DFT results

SrS$_{2}$ (I4/mcm); r2SCAN; one-dimensional rms displacement of Sr atoms at 0 K 0.043 angstrom; one-dimensional rms displacement of S atoms at 0 K 0.055 angstrom
Sc$_{3}$BO$_{6}$ (Cmc2$_{1}$); r2SCAN; n$_{a}$ 2.080; n$_{b}$ 2.031; n (E ∥ c) 2.077
gamma-MoC (P-6m2), 300 K; r2SCAN (remark: metallic, and in good metals electrons carry most of the heat; the lattice part leaves out scattering by electrons, so may be too high); electronic part of the thermal conductivity at 300 K derived from the electrical resistivity via the W–F law 87 W m⁻¹ K⁻¹; lattice thermal conductivity 180 W m⁻¹ K⁻¹; lattice thermal conductivity κ$_{pure}$ of isotopically pure material 400 W m⁻¹ K⁻¹; lattice thermal conductivity κ$_{L}$ for 100 nm grains 54 W m⁻¹ K⁻¹; lattice thermal diffusivity (D$_{lat}$) 65 mm²/s; constant-volume heat capacity 2.79 MJ/(m³ K); mode-heat-capacity-weighted average anharmonic linewidth as a percentage of frequency 0.13
body-centered cubic Mo; r2SCAN; transition temperature T$_{c}$ calculated with μ* set to 0.10 1.5 K; transition temperature T$_{c}$ calculated with μ* set to 0.16 0.26 K
Rb$_{3}$FeO$_{3}$ (C2/m); r2SCAN+U and HSE06; ν of the strongest IR band 575 1/cm; absolute infrared intensity of the most intense band 662 km/mol; total IR intensity 2671 km/mol; highest polar LO phonon frequency 645 1/cm
double perovskite La$_{2}$MgRhO$_{6}$; HSE06; high-frequency dielectric constant 5.23; n 2.29; birefringence 0.091; below-bandgap Fresnel reflectance 0.153; α$_{el}$ 17.2 Å³ per formula unit
monazite-type BiPO$_{4}$, mobile holes (h⁺); r2SCAN + spin-orbit coupling; Seebeck coefficient (1e+18 cm⁻³ doping, 600 K) 755 μV K⁻¹; Seebeck coefficient (1e+19 cm⁻³ doping, 600 K) 557 μV K⁻¹; Seebeck coefficient (1e+20 cm⁻³ doping, 600 K) 361 μV K⁻¹; Seebeck coefficient (1e+21 cm⁻³ doping, 600 K) 179 μV K⁻¹
MgCd$_{3}$Te$_{4}$ (P-43m), n-type conduction; HSE06 + spin-orbit coupling; Seebeck coefficient (1e+18 cm⁻³ doping, 900 K) -378 μV K⁻¹; Seebeck coefficient (1e+19 cm⁻³ doping, 900 K) -193 μV K⁻¹; Seebeck coefficient (1e+20 cm⁻³ doping, 900 K) -70 μV K⁻¹
TeSO$_{5}$ (P-1), mobile holes (h⁺); r2SCAN + spin-orbit coupling (remark: The holes are so heavy that they may hop rather than move in bands, which the calculation assumes); Seebeck coefficient (1e+18 cm⁻³ doping, 300 K) 672 μV K⁻¹; Seebeck coefficient (1e+19 cm⁻³ doping, 300 K) 474 μV K⁻¹; Seebeck coefficient (1e+20 cm⁻³ doping, 300 K) 277 μV K⁻¹; Seebeck coefficient (1e+21 cm⁻³ doping, 300 K) 85 μV K⁻¹
BaVAs$_{2}$O$_{8}$ (P2$_{1}$/c), 600 K; r2SCAN+U; 100 × F$_{cubic}$/F$_{harmonic}$ at classical thermal displacements 22; Γ$_{4ph}$ as a percentage of Γ$_{total}$ for heat-carrying phonons 27; percentage of κ$_{lat}$ carried by phonon coherences 63
Ag2MgSnS4 (I-4); r2SCAN; formation energy relative to the convex hull 5 meV atom⁻¹; cohesion energy 3.48 eV/atom; ρ$_{calc}$ 4.23 g/cm^3; formation energy with SOC -0.665 eV/atom
Ta$_{2}$PdSe$_{2}$S$_{4}$ (C2/m), mobile holes (h⁺); r2SCAN + spin-orbit coupling (remark: The undoped crystal's own electrons and holes change the coefficient by 10 μV/K or more up to 10²⁰ per cm³ at 300 K, up to 10²⁰ at 600 K and up to 10²¹ at 900 K, and the second set's often at heavier doping and lower temperature too. Those values, of which some even have their sign reversed, hang on the overlap, and on giving electrons and holes the same relaxation time. r2SCAN can close a real gap. HSE06 gives these bands no gap); Seebeck coefficient (1e+18 cm⁻³ doping, 600 K) -21 μV K⁻¹; Seebeck coefficient (1e+19 cm⁻³ doping, 600 K) -21 μV K⁻¹; Seebeck coefficient (1e+20 cm⁻³ doping, 600 K) -20 μV K⁻¹; Seebeck coefficient (1e+21 cm⁻³ doping, 600 K) 2 μV K⁻¹
TbAuSn (P6$_{3}$mc); HSE06; intrinsic carrier conc. (T = 300 K) 2.2e+20 cm⁻³; intrinsic carrier conc. (T = 600 K) 2.5e+20 cm⁻³; intrinsic carrier conc. (T = 900 K) 2.8e+20 cm⁻³
LiBaPO4 (P31c); r2SCAN; one-dimensional rms displacement of Li atoms at 298 K 0.107 angstrom; one-dimensional rms displacement of Ba atoms at 298 K 0.095 angstrom; one-dimensional rms displacement of P atoms at 298 K 0.079 angstrom; one-dimensional rms displacement of O atoms at 298 K 0.121 angstrom
sanbornite (BaSi$_{2}$O$_{5}$), mobile holes (h⁺); r2SCAN + spin-orbit coupling; Seebeck coefficient (1e+18 cm⁻³ doping, 900 K) 847 μV K⁻¹; Seebeck coefficient (1e+19 cm⁻³ doping, 900 K) 648 μV K⁻¹; Seebeck coefficient (1e+20 cm⁻³ doping, 900 K) 450 μV K⁻¹; Seebeck coefficient (1e+21 cm⁻³ doping, 900 K) 250 μV K⁻¹
C$_{4}$H$_{4}$CuN$_{4}$O$_{6}$ (Pmna); r2SCAN+rVV10; one-dimensional rms displacement of Cu atoms at 0 K 0.047 angstrom; one-dimensional rms displacement of C atoms at 0 K 0.066 angstrom; one-dimensional rms displacement of O atoms at 0 K 0.080 angstrom; one-dimensional rms displacement of N atoms at 0 K 0.062 angstrom; one-dimensional rms displacement of H atoms at 0 K 0.138 angstrom
α-Na$_{2}$S$_{2}$; r2SCAN (remark: without LO-TO splitting); highest optical phonon frequency at Γ 480 1/cm [experiment: Na2S2 (P63/mmc): highest zone-centre phonon 450 cm⁻¹ (powder, Raman)]
BaAu$_{2}$SnSe$_{4}$ (I222), 300 K; r2SCAN+rVV10; κ$_{lat}$ (a axis) 1.1 W m⁻¹ K⁻¹; κ$_{lat}$ (b axis) 0.51 W m⁻¹ K⁻¹; κ$_{L}$ along c 0.85 W m⁻¹ K⁻¹
SrZnCoF$_{6}$ (P-31c); r2SCAN+U; constant-volume specific heat capacity at 298 K 0.604 J/(g K)
SrAuO$_{2}$ (C2/m); r2SCAN; one-dimensional rms displacement of Sr atoms at 298 K 0.096 angstrom; one-dimensional rms displacement of Au atoms at 298 K 0.087 angstrom; one-dimensional rms displacement of O atoms at 298 K 0.097 angstrom
BaSrGeS$_{4}$ (P2$_{1}$/m); r2SCAN+rVV10; Ge–S nearest-neighbor distance 2.20 angstrom; Sr–S nearest-neighbor distance 3.00 angstrom; Ba–S nearest-neighbor distance 3.17 angstrom
Ca2GaTaO6 (P21/c); r2SCAN; rms displacement of Ca along the a axis at 298 K 0.080 angstrom; square root of the b-axis mean-square displacement of Ca at 298 K 0.081 angstrom; root-mean-square displacement of calcium along the c axis at 298 K 0.082 angstrom; rms displacement of Ga along the a axis at 298 K 0.060 angstrom; square root of the b-axis mean-square displacement of Ga at 298 K 0.059 angstrom; root-mean-square displacement of gallium along the c axis at 298 K 0.058 angstrom
ZnInF$_{4}$ (P1); r2SCAN; ε(0) 16
Cr$_{4}$AlB$_{6}$ (Cmmm); r2SCAN (remark: without LO-TO splitting); highest optical phonon frequency at Γ 954 1/cm